Calculations on trigonal In3Al3Sb2As4 in P3m1 (1 GPa) with PET-OMAD-S+D3(BJ) (machine-learned potential) (remark: without LO-TO splitting) yield a highest zone-center phonon of 372 cm-1.
Calculations on monoclinic BaSnO3 in C2/m with rVV10 yield a lowest optical phonon at the zone centre (negative if imaginary) of 44.14 cm⁻¹.
Calculations on GeCl4 in C2/c (at 3 GPa) with PET-MAD-S 1.6+D3(BJ) (machine-learned potential) (remark: without LO-TO splitting) yield a highest zone-center phonon of 457 cm-1.
As measured, unstrained GeO2 (rutile, P42/mnm) has a highest zone-centre phonon of 870 cm⁻¹ (single crystal, nonpolarized backscattering Raman). With HSE12s, we obtain for tetragonal GeO2 (shear strain of +4.5% between the [001] and [110] directions) (remark: without LO-TO splitting) a highest zone-center phonon of 901 cm-1.